Calculated properties

Task: estimate the DFT (r2SCAN) result for B2 TiCo (Pm-3m).
Answer: single-crystal elastic constant C12 104.5 GPa, single-crystal elastic constant C44 89.80 GPa, maximum spin magnetic moment on a single atom 1.364 μ_B, Poisson's ratio (Hill) 0.270, polycrystalline longitudinal sound velocity 6.454 km s⁻¹ and transverse wave speed c_T in a polycrystalline solid 3.625 km s⁻¹
In the lab, it shows a C12 of 129 GPa (rectangular parallelepiped resonance) and a C44 of 68 GPa (rectangular parallelepiped resonance).